Compound  Symmetry  Case  Theory  Remark  Result  experiment
NaGa4  I4/mmm  -0.5% uniaxial strain along [001]  PET-OMat-S (machine-learned potential)  without LO-TO splitting  highest phonon wavenumber at q = 0 (without LO–TO splitting) 225 cm-1  -
CoNiGeSi  P21/m  -1% biaxial strain in the (010) plane  revPBE  -  DOS within ~0.2 eV of E_F 0.406 states/eV per atom; elastic strain energy 0.761 meV atom⁻¹; average in-plane stress (σ_xx + σ_yy)/2 (tensile > 0) -1.016 GPa  -
CrW2CN2  Amm2  -  PBE  doubtful: it includes the strain energy of another functional's geometry  formation enthalpy -0.19 eV atom⁻¹  -
WSO6  P4/mmm  -  PBEsol  -  ρ_calc 5.755 g/cc; mean nearest-neighbour distance 1.692 Å; length of lattice vector a 4.939 Å; lattice parameter c 3.690 Å; average distance from the S site to its 6 nearest neighbors 1.682 Å  -
pyrite-type CdS2  Pa-3  -  MACE-MPA-0+D3(BJ) (machine-learned potential)  -  volume 21.0 Å³ per atom  -
MgPbO2  Amm2  -1.5% equibiaxial strain in (010)  PBEsol  -  maximum first-shell O–neighbour separation r_max 2.181 Å; strain perpendicular to the (010) plane 0.350 %  -
Sc3BiO6  R-3  R3 order with 12% unlike pairs  PBE  doubtful: it includes the strain energy of another functional's geometry  formation enthalpy -2.86 eV atom⁻¹  -
Mo5Cr2  Fmmm  +1% equibiaxial strain in (001)  PBEsol  -  volume 14.4 Å³ per atom  -
LiPdGa2  Fm-3m  under 5 GPa  r2SCAN  -  length of lattice vector a 6.017 Å; ρ_calc 7.710 g/cc; mean nearest-neighbour distance 2.605 Å; minimum first-shell coordination distance d_min of Pd 2.605 Å; maximum first-shell Pd–neighbour separation r_max 2.605 Å; volume change -4.419 %  LiPdGa2 (Fm-3m) at ambient pressure: a = 6.055 Å (diffraction)
ordered TaAs0.5P0.5  P-6m2  -  MACE-MPA-0 (machine-learned potential)  -  G_VRH 111.8 GPa; Young's modulus (Voigt–Reuss–Hill average) 281.0 GPa; elastic stiffness constant C11 296.0 GPa; elastic stiffness constant C12 126.3 GPa; elastic stiffness constant C13 130.5 GPa; elastic stiffness constant C33 376.3 GPa  -
ThPtPb  P-62m  -  r2SCAN  -  ρ_calc 14.27 g/cc; mean nearest-neighbour distance 2.949 Å; length of lattice vector a 7.652 Å; lattice parameter c 4.367 Å; average distance from the Pt site to its 9 nearest neighbors 3.057 Å  -
NbMoN2  P63/mmc  +2.4% uniaxial deformation along [0001]  vdW-DF-cx  -  DOS within ~0.2 eV of E_F 0.343 states/eV per atom  -